compound	space group	case	theory	remark	result	expt.
rhombohedral Zr3CN	R-3, rhombohedral	+1.6% strain applied along the [0001] axis	DFT (PBEsol)	-	volume 14.7 A^3/atom	-
tetragonal lead vanadium oxide PbVO3	P4mm, tetragonal	(001)-plane biaxial strain: +2.25%, cell clamped out of plane	CHGNet 0.3.0 (machine-learned potential)	doubtful: it relaxed to a cell whose proportions differ from the given one's by over 8%	E_strained − E_unstrained 7.539 meV atom⁻¹; mean in-plane stress σ_∥ (positive = tensile) 3.304 GPa	-
SnTiS2Se2	-	2D slab	r2SCAN meta-GGA	-	near-Fermi-level density of states (DOS, window half-width ≈ 0.2 eV) 0.178 states/eV per atom	-
tetragonal ordered Zn0.25Hg0.75Se0.25Te0.75	P4/mmm, tetragonal	-	PBEsol+D3	doubtful	near-Fermi-level density of states (DOS, window half-width ≈ 0.2 eV) 0.483 states/eV per atom	-
rock-salt LaP	Fm-3m, cubic	-	DFT (PBEsol)	-	volume 26.7 A^3/atom	volume 27.34 Å³/atom (diffraction)
RhAl5	Amm2	+1.5% uniaxial strain along [010]	DFT (PBEsol)	-	a-axis length 4.420 Å; unit cell dimension b 3.007 Å; lattice parameter c 13.75 Å; D_calc 4.321 g/cm3; ⟨d_NN⟩ 2.660 Å; minimum first-shell coordination distance d_min of Al 2.607 Å	-
trigonal ordered Ga0.5Al0.5N	P3m1, trigonal	+2% isotropic strain within the (0001) plane	HSE06@PBE	-	calculated smallest valence-to-conduction band gap at the same k-point 3.924 eV	-
tetragonal GeSc2S4	I-4m2, tetragonal	-	GLLB-SC	-	conduction-band effective mass 0.50 m_0	-
Li2CuAlN2	Pmn21	-	revPBE	-	E_form -0.43 eV atom⁻¹	-
trigonal ordered ZrGe0.5Si0.5O4	P3, trigonal	-0.75% strain applied along the [11-20] axis	DFT (PBEsol)	-	directionally averaged hole effective mass (harmonic mean) 2.181 m_0; E_strained − E_unstrained 0.260 meV atom⁻¹; σ_uniaxial (tensile > 0) -0.350 GPa	-
orthorhombic Si2CO6	C222, orthorhombic	-	MACE-MPA-0+D3(BJ) (machine-learned potential)	-	E_form -2.24 eV atom⁻¹	-
orthorhombic tantalum titanium silicide TaTi3Si4	Pmmm, orthorhombic	+1.6% strain applied along the [100] axis	SCAN	-	calculated electronic band gap 0.00 eV	-
CsW2O6	Fd-3m	-1% biaxial strain in the (001) plane	DFT (PBEsol)	-	calculated electronic band gap 0.00 eV	-
tetragonal MnFeNi6 intermetallic	P4/mmm, tetragonal	+1% isotropic strain within the (001) plane	DFT (PBE)	-	a-axis length 3.595 Å; lattice parameter c 7.028 Å; D_calc 8.464 g/cm3; ⟨d_NN⟩ 2.503 Å; minimum first-shell coordination distance d_min of Ni 2.492 Å; longest Ni–neighbour distance in the first coordination sphere 2.542 Å	-
SnReTe4	P2/m	-	PET-OMAD-S (machine-learned potential)	doubtful: it relaxed to a cell whose proportions differ from the given one's by over 8%; without LO-TO splitting	highest phonon wavenumber at q = 0 (without LO–TO splitting) 170 cm⁻¹	-
cubic cesium palladium iodide Cs2PdI6	Fm-3m, cubic	-1% strain applied along the [110] axis	MACE-MPA-0 (machine-learned potential)	without LO-TO splitting	highest phonon wavenumber at q = 0 (without LO–TO splitting) 183 cm⁻¹	-
ZrTaSiGe	Pmm2	-	revTPSS	-	near-Fermi-level density of states (DOS, window half-width ≈ 0.2 eV) 0.411 states/eV per atom	-
orthorhombic lead niobium tin oxide Pb2NbSnO6	Pmm2, orthorhombic	-	DFT (PBEsol)	-	E_form -1.78 eV atom⁻¹	-
Hf4S7Se	P3m1	-2.25% biaxial strain in the (0001) plane	r2SCAN+rVV10	-	directionally averaged hole effective mass (harmonic mean) 0.339 m_0; E_strained − E_unstrained 13.57 meV atom⁻¹; mean in-plane stress σ_∥ (positive = tensile) -4.304 GPa	-
hexagonal Ba3BPO7	P63mc, hexagonal	-	DFT (PBEsol)	-	directionally averaged hole effective mass (harmonic mean) 1.913 m_0	-
trigonal cobalt zinc silicide Co3ZnSi5	P3m1, trigonal	+2.4% isotropic strain within the (0001) plane	PET-OMAD-S (machine-learned potential)	-	volume 13.2 A^3/atom	-
tetragonal lead scandium niobium oxide Pb2ScNbO6	P4/mmm, tetragonal	-	r2SCAN meta-GGA	-	volume 13.5 A^3/atom	-
hexagonal ordered Sn0.25Ge0.75	P-6m2, hexagonal	-2% isotropic strain within the (0001) plane	GFN1-xTB (tight binding)	-	volume 25.8 A^3/atom	-
rhombohedral cesium hafnium tin chloride Cs4HfSnCl12	R-3m, rhombohedral	(10-10)-plane biaxial strain: +3%, cell clamped out of plane	PET-OMat-S (machine-learned potential)	-	E_strained − E_unstrained 3.415 meV atom⁻¹; mean in-plane stress σ_∥ (positive = tensile) 0.483 GPa	-
tetragonal SO2	P41212, tetragonal	-	DFT (PBEsol)	-	highest zone-center phonon frequency of the computed cell 1233 cm⁻¹	-
cubic NiFe intermetallic	Pm-3m, cubic	at a pressure of 5 GPa	DFT (PBE)	-	volume 11.4 A^3/atom	NiFe (P4/mmm) at ambient pressure: volume 11.49 Å³/atom (diffraction)
Ga2H3P3O9	P63/m	-	DFT (PBEsol)	-	conduction-band effective mass 0.78 m_0	-
Bi2PbSnO6	R-3	-	DFT (PBE)	-	calculated smallest valence-to-conduction band gap at the same k-point 1.790 eV	-
WSeTe	-	sheet	DFT-LDA	-	calculated electronic band gap 1.34 eV	-
hexagonal NaInGeS4	P63, hexagonal	-	DFT (PBE)	-	calculated electronic band gap 1.06 eV	-
4H hexagonal Ag	-	P63/mmc before relaxation	SevenNet-0 (machine-learned potential)	-	structural energy difference ΔE relative to the hcp phase -0.090 meV atom⁻¹	-
LuNbO4	P2/c	-	DFT (PBE)	-	E_form -3.22 eV atom⁻¹	-